Calculations on perovskite SrHfS3 (Pnma) (gap: HSE06, wavelength: 450, thickness: 500) with r2SCAN yield a theoretical Kane energy at the minimum direct band gap of 1.47 eV.
Calculations on spinel Co2TiO4 (Fd-3m) with r2SCAN+rVV10 yield a calculated density of 5.18 g/cm3, a decomposition energy (negative if stable) of 68 meV/atom and a cohesive energy of the solid of 5.84 eV atom⁻¹. Experimentally, Co2TiO4 (Fd-3m) has a density of 5.1 g/cm³ (cubic, 298 K).
With r2SCAN+rVV10, we obtain for monoclinic InSb2Se4Br (C2/m) a cell volume per atom of 27.7 Å³ per atom. Measurements on it find a volume of 27.35 Å³/atom (293 K, diffraction).
With r2SCAN, we obtain for MgCdS2 (P213) a net magnetization of 0.00 μ_B/atom.
With PBEsol+DMFT at 600 K with a fixed double counting, paramagnetic, we obtain for cubic Mn3AlC (Pm-3m) (double counting: fixed, kelvin: 600) a paramagnetic DMFT band gap of 0.0 eV, a long-time local moment from DMFT of 2.2 μ_B and a DMFT local moment μ_loc (instantaneous) of 2.77 μ_B.
With r2SCAN+rVV10, we obtain for tetragonal Mg2Te (I-4m2) a formation energy per atom of -0.22 eV atom⁻¹.
With r2SCANh, we obtain for tetragonal NaLiO (P4/nmm) a formation energy per atom of -1.66 eV atom⁻¹.
Calculations on monoclinic Na2NiN (P2/c) with r2SCAN yield a formation energy per atom of -0.08 eV atom⁻¹.
With r2SCAN+U, we obtain for rhombohedral CrF3 (R-3c) a net magnetization of 0.00 μ_B/atom.
Calculations on orthorhombic Rb5Te2Br (Imm2) with r2SCAN+rVV10 yield a calculated density of 3.02 g/cm3 and a cohesive energy of the solid of 2.60 eV atom⁻¹.
Calculations on ErCl3 (Pnma) with HSE06 (remark: 4f levels left out) yield a theoretical electronic band gap of 5.50 eV.
With a learned potential, which relaxed it where DFT didn't, we obtain for Sr2Ca2Mn3O9 (Imm2) a V (MLIP-relaxed) of 12.27 Å³ per atom, an E_form (relaxed and evaluated with an ML potential) of -2.658 eV atom⁻¹ and a ML-predicted energy above hull at the ML-relaxed geometry of 48 meV/atom.
With PBEsol, at 300 K with vibrations, we obtain for VMo2C2 (Cmc21) a mean atomic volume at T = 300 K from the PBEsol functional with lattice vibrations of 11.02 Å³ per atom.
Calculations on monoclinic Sr2BiScO6 (P21/c) with r2SCAN yield a cell volume per atom of 13.8 Å³ per atom.
With r2SCAN, we obtain for hexagonal LiWN2 (P63/mmc) a formation energy per atom of -0.69 eV atom⁻¹.
With r2SCAN, we obtain for monoclinic RbBaGdH6 (Cc) a net magnetization of 0.00 μ_B/atom.
Calculations on cubic La2BeCrO6 (Fm-3m) with r2SCAN yield a formation energy per atom of -3.05 eV atom⁻¹.
Calculations on Si2H3F5 (R3m) with optB86b-vdW yield a net magnetization of 0.00 μ_B/atom.
With HSE06, we obtain for SrTiO3 (R-3c) a formation energy per atom of -3.27 eV atom⁻¹. In the lab, SrTiO3 (cubic, Pm-3m) shows a formation enthalpy of -1670.7 kJ/mol (298 K).
Calculations on trigonal HfNbGaC (P3m1) with PBEsol, from the elastic constants yield a vL (polycrystal) of 5.34 km s⁻¹, a polycrystalline transverse sound velocity of 2.92 km s⁻¹ and an elastic Debye temperature of 388 K.
Calculations on rhombohedral LiMnFeF6 (R3) with r2SCAN+U yield a theoretical electronic band gap of 2.16 eV.
With r2SCAN, we obtain for cubic KV2F6 (Fm-3m) a net magnetization of 0.56 μ_B/atom.
With HSEsol, we obtain for rhombohedral K3CuS2 (R-3c) a formation energy per atom of -1.03 eV atom⁻¹.
With PBE, we obtain for LaTi3Bi4 (Fmmm) a formation energy per atom of -0.46 eV atom⁻¹.